Compound  Symmetry  Case  Method  Remark  Result  experiment
chalcopyrite CuBSe₂  -  -  HSE06  -  calculated smallest valence-to-conduction band separation at the same k-point 2.39 eV  -
Li24Nb7WO32  Cm  -  HSE06  -  calculated band gap 1.67 eV  -
Hf2Mn3Ge  P63/mmc  (11-22) surface  r2SCAN  -  surface energy γ 1.96 J/m^2  -
CdTe(110) surface  -  -  r2SCAN  on (110), C next to Cd, H to Te  r²SCAN co-adsorption energy of adjacent CH₄ fragments 1.90 eV  -
YPt2Sn  P63/mmc  (10-16) surface  r2SCAN+rVV10  -  surface energy γ 1.64 J/m^2  -
CaHfN₂  R3̄m  -  r2SCAN  -  r2SCAN full-QHA average linear CTE at 300 K 9.2 ppm/°C; absolute ratio of negative- to positive-Grüneisen mode contributions to thermal expansion at 300 K, calculated with r²SCAN 0.00 %  -
Pr3Si2  P4/mbm  -  r2SCAN  4f moments left out  maximum on-site magnetic moment 0.13 μB; saturation magnetic polarisation Js 0.06 T; spin polarization ratio at the Fermi energy (absolute value) 32 %; energy by which FM order is favored over the best competing order 7 meV per magnetic atom  -
Rh₂TaGa(110) surface  Fm3̄m  slab: large  r2SCAN  -  meta-GGA (r2SCAN) adsorption energy for *F -2.29 eV  -
K₂GeSe₃  P1̄  -  r2SCAN+rVV10  -  calculated density 3.49 g/cm3; E_compound − E_competing phases -10 meV atom⁻¹; atomization energy per atom 3.34 eV per atom  density = 3.48 g/cm³ (triclinic, directly measured density)
TaCu  P4/nmm  -  r2SCAN+rVV10  -  calculated density 13.67 g/cm3; E_compound − E_competing phases 150 meV atom⁻¹; atomization energy per atom 6.09 eV per atom; D(EF) 0.97 per eV per atom  -
Ta₂Ni₃(001) surface  P4/nmm  no spin  r2SCAN  -  surface energy γ 2.59 J/m^2  -
Zr4CN3  R-3m  dilute As solute  r2SCAN  -  ΔH_sol(As) 0.81 eV; solution enthalpy ΔH_sol of As at the solid solubility limit 3.07 eV; change in crystal volume on incorporating a single arsenic impurity 13.3 Å³  -
SmCoSi₂(131) surface  Cmcm  -  r2SCAN  -  r2SCAN-calculated energy of nondissociative adsorption of NH₃ -0.98 eV  -
Hf3BeN  Cmcm  -  r2SCAN  -  mean atomic volume 15.4 Å3/atom  -
Zr₂V₂FeCo  P2₁/m  -  r2SCAN  -  calculated band gap 0.00 eV  -
Mg₂BiN(0001) surface  P6₃/mmc  -  RPBE  -  energy of hydrogen adsorption with the revised Perdew–Burke–Ernzerhof (RPBE) functional -0.26 eV  -
Zn12GeSi5O24  P1  -  r2SCANh  -  calculated smallest valence-to-conduction band separation at the same k-point 4.33 eV; calculated energy gap including spin-orbit interaction 4.33 eV; calculated density 4.38 g/cm3; E_compound − E_competing phases 2 meV atom⁻¹  -
MoCoGe  Pnma  -  r2SCAN  -  shear elastic modulus 95 GPa; modulus of elasticity 251 GPa  -
BaCu₂SnS₄  P3₁21  -  r2SCANh  -  calculated band gap 1.54 eV  band gap = 1.96 eV (powder)
BaPd₂SnSb(010) surface  P2₁/m  -  r2SCAN  -  surface energy γ 0.76 J/m^2  -
Gd₃In₅O₁₂  Ia3̄d  -  r2SCAN (on a learned potential's structures, which DFT didn't relax again where its forces were small, with any size correction from that potential's own relaxations)  here with no correction for the supercell's size  3D O vacancy migration barrier 0.45 eV  -
Nb₃₆MnSi₂₃  Pmm2  -  PBEsol  -  mean atomic volume 15.6 Å3/atom  -
Sr₄Al₆O₁₂Se  I4̄3m  -  HSE06  -  ion-clamped dielectric constant 2.67; min. optical phonon freq. (Γ point) 48 cm^-1; wavenumber of the highest vibrational mode at the Brillouin zone center with TO–LO splitting 935 cm^-1  -
Ce₃Rh₂Ge₇  C2/m  -  r2SCAN  -  calculated density 7.76 g/cm3; E_compound − E_competing phases 13 meV atom⁻¹; atomization energy per atom 4.94 eV per atom; D(EF) 0.52 per eV per atom  -